Calculated properties

GaS, free-standing 2D crystal, ΔL/L_0 = +1% along the in-plane direction orthogonal to a shortest lattice vector, other dimensions clamped by PET-MAD-S 1.6 (machine-learned potential) (remark: without LO-TO splitting) => highest phonon wavenumber at q = 0 (without LO–TO splitting) 365 cm-1
CuPt-ordered InP0.5As0.5, +1% strain along [0001], no Poisson relaxation by GGA-PBEsol => lowest optical-branch frequency at the BZ center (negative for an imaginary mode) 47.77 cm-1
GeBi2SeTe3 (Imm2, orthorhombic) by HSEsol (remark: doubtful: the gap is so narrow that the bands may be crossed or inverted) => calculated min. direct gap 0.188 eV
Ta2O5 (Pmm2, orthorhombic) by GGA-PBEsol => cell volume per atom 12 Å^3/atom; vs observed: Ta2O5 (Pmmm): volume 12.73 Å³/atom (diffraction)
K2HgAs (P63/mmc, hexagonal) by PET-MAD-S 1.6 (machine-learned potential) (remark: without LO-TO splitting) => highest phonon wavenumber at q = 0 (without LO–TO splitting) 140 cm-1
MoSeTe (P-6m2, hexagonal) by GLLB-SC => calculated min. direct gap 0.690 eV
Hf2Al3C4 (P63/mmc, hexagonal) by LAK (remark: doubtful: it includes the strain energy of another functional's geometry) => formation energy -0.6 eV atom⁻¹
HfZrNbN3 (Imm2, orthorhombic), +1.6% (001) biaxial strain by GGA-PBE => distance from hafnium to the furthest atom in its first coordination sphere 2.285 Å, out-of-plane strain ε_⊥ for the (001) orientation -1.260 %
AsNbO4 (Cmmm, orthorhombic) by r²SCAN (remark: doubtful: it includes the strain energy of another functional's geometry) => formation energy -1.9 eV atom⁻¹
GaSe, free-standing 2D crystal by GGA-PBE => calculated band-gap energy 1.8 eV
Ta5Ge3 (I4/mcm, tetragonal), -1% [110] uniaxial strain by GGA-PBE => mean strain normal to the load axis 0.291 %
Hf3S2Se2Te2, sheet, +1% biaxial strain in its plane by GGA-PBEsol => E_strain 1.601 meV atom⁻¹, avg. in-plane σ_2D (tension > 0) 0.707 N/m
ordered Cd0.5Zn0.5Se (R3m, rhombohedral) by GGA-PBEsol => calculated band-gap energy 0.6 eV; vs observed: Cd0.5Zn0.5Se (alloy, F-43m): band gap 2.1 eV (experimental value quoted from Adachi's 2009 compilation)
3C-SiC (F-43m), +1.5% uniaxial strain along [110] by GW (G0W0@PBE) => calculated min. direct gap 5.459 eV; vs observed: unstrained SiC (cubic, F-43m): smallest direct gap 6.0 eV (300 K)
B11 ZrAg by TPSS => density of states within about 0.2 eV of the Fermi energy 0.569 states/eV per atom, mean magnitude of the group velocity on the Fermi surface 4.832 10⁵ m/s
chalcopyrite CuInSe2 (I-42d), +0.8% uniaxial strain along [110] by PBE+D4 => E_strain 0.288 meV atom⁻¹, longitudinal stress in uniaxial tension (+) or compression (−) 0.424 GPa
CuGeSb2S5 (P3m1) by rev-vdW-DF2 => formation energy -0.3 eV atom⁻¹
Li5CdAg6Sn4 (Fmm2, orthorhombic) by GGA-PBE => a-axis length 9.501 Å, b 12.14 Å, unit-cell edge length c 10.49 Å, D_calc 6.968 g/cm³, mean nearest-neighbor separation 2.909 Å, shortest Ag–X distance (X in the first shell) 2.882 Å
hcp Ir, -2% (0001) biaxial strain by MEAM (force field) => cell volume per atom 14 Å^3/atom; vs observed: unstrained Ir (Fm-3m): volume 14.15 Å³/atom (diffraction)
YScAlN3 (P3m1) by r²SCAN (remark: without LO-TO splitting) => highest phonon wavenumber at q = 0 (without LO–TO splitting) 681 cm-1
cubic PbHfO3 (Pm-3m, cubic) by r²SCAN (remark: doubtful) => hole conductivity effective mass (directional harmonic mean) 0.503 m_e
Cu4SbAs (P4mm), +2.25% biaxial strain in the (001) plane by DFT-LDA => density of states within about 0.2 eV of the Fermi energy 0.343 states/eV per atom
θ-Al2O3 (C2/m), +3.38% shear strain between [001] and [010] by HSE06+D3(BJ) => calculated band-gap energy 6.3 eV; vs observed: unstrained Al2O3 (θ, C2/m): band gap 7.4 eV
TaMo3S4Se4 (P3m1, trigonal), +1% (0001) biaxial strain by rev-vdW-DF2 => a-axis length 3.303 Å, unit-cell edge length c 25.16 Å, D_calc 6.378 g/cm³, mean nearest-neighbor separation 2.500 Å, shortest Ta–X distance (X in the first shell) 2.576 Å, distance from tantalum to the furthest atom in its first coordination sphere 2.578 Å